DFT results

| Crystal | Space group | Case | Method | Remark | Result | observed |
|---|---|---|---|---|---|---|
| RhPtRuAl3 | P4mm | - | DFT (LDA) | - | volume 13.2 Å3/atom | - |
| tetragonal ordered Hf<sub>1.5</sub>Ti<sub>0.5</sub>Pd | P4mm | - | PET-MAD-S 1.6 (machine-learned potential) | - | volume 18.5 Å3/atom | - |
| cubic Ti<sub>2</sub>MoCu | Fm-3m | - | DFT-r2SCAN | without LO-TO splitting | maximum zone-center phonon frequency (no LO-TO splitting) 258 cm^-1 | - |
| trigonal ordered Ga<sub>0.25</sub>In<sub>0.75</sub>As | P-3m1 | - | DFT-PBEsol | - | volume 21.8 Å3/atom | - |
| tetragonal ordered Mg<sub>0.2</sub>Zn<sub>0.8</sub>O | I-4m2 | - | DFT-HSE06 | - | calculated smallest valence-to-conduction band gap at the same k-point 2.791 eV | Mg0.2Zn0.8O (alloy, Fm-3m): smallest direct gap = 4.73 eV (film, abstract says band gap) |
| PdPtF6 | R-3 | - | DFT-r2SCAN | - | N(E) within ~0.2 eV of E<sub>F</sub> 1.097 states/eV per atom | - |
| GaY2ScN4 | Cm | - | mBEEF | - | calculated smallest valence-to-conduction band gap at the same k-point 1.901 eV | - |
| Sn2Ge2SSe3 | R3m | +1.5% uniaxial strain along [11-20] | r²SCAN+rVV10 | - | volume 24.4 Å3/atom | - |
| monoclinic AgInSTe | Cc | - | MACE-MPA-0 (machine-learned potential) | - | bulk elastic modulus 40 GPa | - |
| CuPt4 | I4/m | +1.6% biaxial strain in the (001) plane, other dimensions held | PET-MAD-S 1.6 (machine-learned potential) | - | minimum optical phonon frequency ω<sub>min</sub> at the Γ point (imaginary modes negative) 84.81 cm^-1 | - |
| Ba2BN2H | R-3m | - | DFT-r2SCAN | - | volume 22.1 Å3/atom | - |
| MgYScIn | F-43m | - | PET-OMAD-S (machine-learned potential) | without LO-TO splitting | maximum zone-center phonon frequency (no LO-TO splitting) 232 cm^-1 | - |
| wurtzite BP | - | - | DFT-PBEsol | - | bulk elastic modulus 170 GPa | BP (zinc blende, F-43m): bulk modulus = 173 GPa (elastic measurements) |
| PbCdSn2Sb4 | I-4 | +1.6% biaxial strain in the (001) plane | DFT-r2SCAN | - | N(E) within ~0.2 eV of E<sub>F</sub> 0.292 states/eV per atom; E<sub>strained</sub> − E<sub>unstrained</sub> 1.721 meV per atom; average of the two in-plane principal stresses (tension taken as positive) 0.458 GPa | - |
| rhombohedral SrLa<sub>2</sub>ZrO<sub>6</sub> | R3 | - | DFT-HSE06 | - | calculated smallest valence-to-conduction band gap at the same k-point 6.049 eV; orientationally averaged effective hole mass (harmonic average) 2.040 m₀ | - |
| MoPt2-type WPt<sub>2</sub> | - | - | WC | - | N(E) within ~0.2 eV of E<sub>F</sub> 0.556 states/eV per atom; average v<sub>F</sub> 5.623 10⁵ m/s | - |